With LAK, we obtain for monoclinic LuYSi₂O₇ in #5 (+1% [001] uniaxial strain) a hole mass (harmonic mean over directions) of 2.748 m_e.
Calculations on monoclinic Zn₂CdMg₃Te₆ in #6 with HSE06@PBE yield a calculated band gap of 2.1 eV.
Calculations on trigonal GaAuSe₂ in #156 with PET-MAD-S 1.6 (machine-learned potential) yield a lowest optical phonon at the zone centre (negative if imaginary) of 29.55 cm⁻¹.
With revTPSS, we obtain for α-GeSe in #62 (remark: doubtful: it includes the strain energy of another functional's geometry) an energy relative to the rocksalt structure of -21.41 meV/atom.
Calculations on trigonal TaPbAsO₆ in #149 with r²SCAN yield an elastic Debye temperature of 357.0 K.
Calculations on α-Ge₃N₄ with SevenNet-l3i5 (machine-learned potential) yield a volume of 13 Å³ per atom.
Calculations on rhombohedral Sc₂O₃ in #160 with r²SCAN yield a hole mass (harmonic mean over directions) of 0.992 m_e.
Measurements on V (Im-3m) find a volume of 13.85 Å³/atom (diffraction). Calculations on hcp V in P63/mmc with PBE yield a volume of 14 Å³ per atom.
With r²SCAN, we obtain for sinoite (Si₂N₂O) ((010)-plane biaxial strain: -1.5%) a mean electron mass of 0.45 electron masses.
With PBEsol, we obtain for tetragonal CoMnLi₂P₂ in #115 ((001)-plane biaxial strain: -1%) a density of states within about 0.2 eV of the Fermi level of 0.557 states/eV per atom, an energy relative to the unstrained cell of 1.799 meV/atom and a mean in-plane stress, positive in tension of -2.136 GPa.
Calculations on C36 Co₂Nb in #194 (under 5 GPa) with PBEsol yield a density of states within about 0.4 eV of the Fermi level of 1.461 states/eV per atom.
Experiment gives Cu (Fm-3m) a volume of 11.79 Å³/atom (293 K, diffraction). Calculations on face-centered cubic Cu with PBE yield a volume of 12 Å³ per atom.
With revPBE, we obtain for a two-dimensional crystal of WS₂ a lowest optical phonon at the zone centre (negative if imaginary) of 284.3 cm⁻¹.
With PBE, we obtain for ZrTiO4 in Pmn21 (-1% biaxial strain in the (001) plane) a volume of 19 Å³ per atom.
Calculations on tetragonal ordered Mg₀.₇₅Zn₀.₂₅O in #123 with revPBE+D3(BJ) yield a calculated smallest direct gap of 3.602 eV.
With r²SCAN, we obtain for trigonal TaCSi in #153 a density of 10.23 g/cm³, a mean distance to the nearest neighbour of 2.322 Å, a lattice constant a of 4.596 Å, a lattice constant c of 5.887 Å and a mean distance from the C site to its 10 nearest neighbours of 2.531 Å.
Calculations on In2AlSb3 in C2221 with r²SCAN yield an energy relative to the I-4m2 order of -5.714 meV/atom.
Calculations on a two-dimensional crystal of MoReSe₄ with PBEsol yield a work function of 4.4 eV.
Calculations on cubic AlNiFePt in #216 with PET-OMat-S (machine-learned potential) yield an energy of formation of -0.4 eV per atom.
Calculations on trigonal Ta₂HfO₆ in #164 with r²SCAN (remark: doubtful: it includes the strain energy of another functional's geometry) yield an energy of formation of -3.0 eV per atom.
With rev-vdW-DF2, we obtain for WMo3Te8 in Pmm2 (+1% uniaxial strain along [001]) (remark: doubtful) a hole mass (harmonic mean over directions) of 1.459 m_e.
Calculations on β-AgI in P63mc (started as wurtzite) with r²SCAN (remark: doubtful: it includes the strain energy of another functional's geometry) yield an energy relative to the P63mc structure of -4.80 meV/atom.
Calculations on trigonal Ta₂HfC₃ in #164 with PBE yield a volume of 12 Å³ per atom.
Calculations on L12 Rh₃Ta in #221 with vdW-DF-cx yield a bulk modulus of 295 GPa.
With HSE06, we obtain for rhombohedral ordered CdS₀.₄Se₀.₂Te₀.₄ in #160 (-1.5% [0001] uniaxial strain) a calculated smallest direct gap of 0.922 eV.
With PBE, we obtain for a two-dimensional crystal of TiZrMoS₆ a mean distance to the nearest neighbour of 2.458 Å, a height between the outermost atoms of 2.953 Å, a lattice constant a of 5.979 Å and a mean distance from the Mo site to its 6 nearest neighbours of 2.453 Å.
Calculations on rhombohedral In₅Zn in #155 with LDA yield a density of states within about 0.2 eV of the Fermi level of 0.456 states/eV per atom.
Calculations on CsReSe4 in I41/amd with PBE (remark: without LO-TO splitting) yield a top optical phonon of 326 cm⁻¹.
Calculations on CoNiTe2 in P-3m1 with PBEsol yield a density of 8.984 g/cm³, a mean distance to the nearest neighbour of 2.584 Å, a lattice constant a of 3.916 Å, a lattice constant c of 5.188 Å and a mean distance from the Co site to its 8 nearest neighbours of 2.584 Å.
With PBEsol, we obtain for rhombohedral Ag₆AsPS₆ in #146 a mean electron mass of 0.45 electron masses.
Calculations on Ba2ZrPbO6 in P4/mmm with MACE-MPA-0 (machine-learned potential) yield a lowest optical phonon at the zone centre (negative if imaginary) of -60.52 cm⁻¹.
When Ge (Fd-3m) is measured, the bulk modulus is 76 GPa (diamond). Calculations on diamond-cubic Ge in #227 with GFN1-xTB (tight binding) yield a bulk modulus of 69 GPa.